Crystal & Symmetry & Case & Theory & Remark & Calculated smallest direct gap [eV] & observed \\
\hline
MgScGa & F-43m & (110) surface, 9.0 Å film & GW (G0W0@r2SCAN) & - & 0.691 & - \\
(101) tetragonal KGaPo2 surface & I4/mcm, #140 & 8.2 Å film & DFT-HSE06 & - & 1.900 & - \\
(10-11) trigonal RaAs2O6 surface & P-31m, #162 & 13.9 Å film & DFT-HSE06 & - & 4.902 & - \\
Cd5STe4 & I-4m2 & (100) surface, 4.5 Å film & HSE12s & - & 2.414 & - \\
tetragonal cesium uranate (Cs2UO4) & I4/mmm, #139 & (100) surface plane, 6.5 Å film & DFT-HSE06 & - & 2.547 & - \\
Al2Si2P3Br3 & P31m & sheet, 3 layers & HSE06+D3 & - & 2.847 & - \\
hexagonal cesium hydride (CsH) & P63/mmc, #194 & (10-10) surface plane, 18.6 Å film & DFT-r2SCAN & doubtful & 2.098 & CsH (Fm-3m): band gap 4.4 eV (at zero pressure) \\
Sr2HfTe4 & Pbam & (010) surface, 6.6 Å film & N12-SX & - & 1.391 & - \\
rhombohedral potassium calcium bromide (KCaBr3) & R-3, #148 & (10-11) surface plane, 12.5 Å film & DFT-r2SCAN & - & 4.837 & - \\
CdCl2-type cadmium bromide & R-3m, #166 & 2D slab, 2 layers & HSE06@PBE & - & 4.175 & bulk CdBr2 (R-3m): band gap 4.47 eV \\
Pb2HgO2Cl2 & C2/m & - & DFT-HSE06 & - & 3.730 & - \\
orthorhombic ZrGeSeTe3 & Cmc21, #36 & 2D slab, 1 layer & HSE06+D3 & - & 1.606 & - \\
scheelite-type CaMoO4 & I41/a & (001) surface, 11.3 Å film & HSE06@PBE & - & 5.194 & bulk CaMoO4 (tetragonal scheelite, I41/a): band gap 4.5 eV (single crystal, optical absorption) \\
(10-10) hexagonal Cd2ZnS3 surface & P63mc, #186 & 6.9 Å film & HSE12 & - & 3.065 & - \\
orthorhombic Cd4HgSeTe4 & Imm2, #44 & - & HSEsol & - & 0.900 & - \\
trigonal PbAl2ZrO6 & P-3m1, #164 & - & DFT-HSE06 & - & 2.454 & - \\
HgGaTeI & P3m1 & sheet, 1 layer & r2SCAN+D3(BJ) & - & 2.042 & - \\
(010) monoclinic Sr3In2As4 surface & C2/m, #12 & 8.7 Å film & DFT-r2SCAN & - & 0.838 & - \\
(11-20) rhombohedral CdZn4Se4Te surface & R3m, #160 & 8.2 Å film & HISS+SOC & - & 2.652 & - \\
monoclinic HfPt2S3Se3 & Cm, #8 & 2D slab, 2 layers & HSE06+D3 & - & 1.567 & - \\
(010) monoclinic ordered Sc2S2.5Se0.5 surface & C2/m, #12 & 5.5 Å film & N12-SX & - & 1.537 & - \\
ordered InP0.75Sb0.25 & - & (11-20)-oriented slab, about 11 Å thick ({110} on the underlying cubic axes), with Bi for the outermost Sb & DFT-r2SCAN & - & 1.072 & - \\
monoclinic antimony trisulfide (Sb2S3) & P21/c, #14 & 2D slab, 4 layers & r2SCAN+rVV10+SOC & - & 2.134 & bulk Sb2S3 (Pnma): smallest direct gap 1.72 eV (single crystal, optical absorption) \\
Rb5Cl4I & C2/m & (110) surface, 13.4 Å film & HSE12 & - & 5.134 & - \\